Calculated properties

r2SCAN+rVV10 gives RbTi3Bi5 in P6/mmm, No. 191 (no spin) a volume of 29.5 Å³ per atom.

r2SCAN meta-GGA gives Mg2O(SO4) in C2/m, No. 12 a volume of 12.6 Å³ per atom.

r2SCAN+U gives Er2Zn(SeO4)2(TeO3)2 in P-1, No. 2 a volume of 13.9 Å³ per atom.

r2SCAN meta-GGA predicts that TbFeAl4 in P21/m, No. 11 has a volume of 17.4 Å³ per atom.

r2SCAN meta-GGA gives white tin (Sn) a volume of 27.6 Å³ per atom. Measurements on it find a volume of 27.05 Å³/atom (diffraction).

r2SCAN meta-GGA predicts that TaFeB3 in Cmcm, No. 63 has a volume of 8.8 Å³ per atom.

r2SCAN meta-GGA gives Mg3MnTe4 in I-42m, No. 121 a volume of 33.3 Å³ per atom.

r2SCAN meta-GGA predicts that ZrCoSi in Pnma has a volume of 14.8 Å³ per atom.

r2SCAN meta-GGA gives LaCrGe3 in P63/mmc, No. 194 a volume of 19.8 Å³ per atom. Experiment gives LaCrGe3 (P63/mmc) a volume of 19.20 Å³/atom (295 K, diffraction).

r2SCAN+rVV10 gives LaNiSn3 in Cmmm, No. 65 a volume of 24.0 Å³ per atom.

r2SCAN+rVV10 predicts that CaNi3Al2 in P6/mmm, No. 191 has a volume of 14.7 Å³ per atom.

r2SCAN meta-GGA predicts that Ti4C3O in R-3m, No. 166 has a volume of 10.1 Å³ per atom.

r2SCAN meta-GGA predicts that rhombohedral BaTiO3 in R3m, No. 160 has a volume of 13.0 Å³ per atom. Measurements on BaTiO3 (R3m) find a volume of 12.85 Å³/atom (diffraction).

r2SCAN meta-GGA predicts that KBaP in P-62m, No. 189 has a volume of 32.9 Å³ per atom.

r2SCAN meta-GGA gives MoN in P63/mmc, No. 194 a volume of 10.0 Å³ per atom. As measured, MoN (P63mc) has a volume of 10.01 Å³/atom (diffraction).

r2SCAN meta-GGA gives Mn10Ge3Si3 in P-62m, No. 189 a volume of 13.3 Å³ per atom.